{"formula": "ordered In0.4Al0.6N", "sg": "C2/m, #12", "xc": "GW (G0W0@r2SCAN)", "calculated minimum direct band gap [eV]": 3.402}
{"formula": "InAl11O17", "sg": "P63/mmc", "case": "+1% biaxial strain in the (10-10) plane", "xc": "r2SCAN meta-GGA", "calculated minimum direct band gap [eV]": 4.111}
{"formula": "ordered GaSe0.625S0.375", "sg": "P3m1, #156", "xc": "evGW0@PBEsol", "calculated minimum direct band gap [eV]": 2.236}
{"formula": "AgH4C2N3Se2", "sg": "P2_1/c, #14", "case": "on the lattice of AgH4C2N3S2", "xc": "r2SCAN+D3(BJ)", "calculated minimum direct band gap [eV]": 2.463}
{"formula": "AuAgSiSSe2", "sg": "P2_1, #4", "xc": "r2SCAN meta-GGA", "remark": "doubtful: the cells may differ in a second way, such as a distortion that only some of them made, so their differences needn't come from the stated change", "calculated minimum direct band gap [eV]": 2.047}
{"formula": "SnCdO2", "sg": "Pmm2, #25", "xc": "DFT-LDA", "calculated minimum direct band gap [eV]": 0.488}
{"formula": "Zn5PbS4Te2", "sg": "R3, #146", "xc": "GW (G0W0@r2SCAN)", "calculated minimum direct band gap [eV]": 3.160, "50th-percentile optical transition energy [eV]": 6.072}
{"formula": "Ba3As2Sb", "sg": "P-62m, #189", "xc": "HSE06 hybrid DFT", "calculated minimum direct band gap [eV]": 1.082}
{"formula": "C5N4", "sg": "R3c", "xc": "mTASK", "calculated minimum direct band gap [eV]": 7.410}
{"formula": "SrB2O4", "sg": "Cccm", "xc": "HSE06 hybrid DFT", "calculated minimum direct band gap [eV]": 6.851, "50th-percentile optical transition energy [eV]": 15.79}
{"formula": "hexagonal LiO", "xc": "GW (G0W0@PBE)", "calculated minimum direct band gap [eV]": 5.323, "expt.": "optical gap 3.0 eV (powder, 295 K, UV/Vis diffuse reflectance)"}
{"formula": "TlCs2Cl5", "sg": "I4mm, #107", "case": "+1.5% uniaxial strain along [110], other dimensions held", "xc": "LAK", "calculated minimum direct band gap [eV]": 2.680}
{"formula": "C12H32N2O9", "sg": "C2, #5", "xc": "TM", "calculated minimum direct band gap [eV]": 4.791}
{"formula": "KMgAsO4", "sg": "I-4", "xc": "HSEsol", "calculated minimum direct band gap [eV]": 5.856, "hole effective mass (harmonic mean over directions) [m_0]": 5.460}
{"formula": "Be7CdS5Se3", "sg": "P3m1, #156", "xc": "HSE06 hybrid DFT", "calculated minimum direct band gap [eV]": 2.965}
{"formula": "dry ice (CO2)", "case": "at 6 GPa", "xc": "HSE06+D3", "calculated minimum direct band gap [eV]": 9.085, "hole effective mass (harmonic mean over directions) [m_0]": 3.024}